Computed values

- Ta2Co2NiGe [Cmcm, #63]: r2SCAN meta-GGA volume 13.0 Å³ per atom
- AgTaS3 [Cmcm, #63]: r2SCAN meta-GGA volume 18.6 Å³ per atom [experiment: volume 18.39 Å³/atom (diffraction)]
- PrRuBN [P4/nmm]: r2SCAN meta-GGA volume 13.7 Å³ per atom
- K3PtH6 [P-3m1]: DFT (PBEsol) volume 20.0 Å³ per atom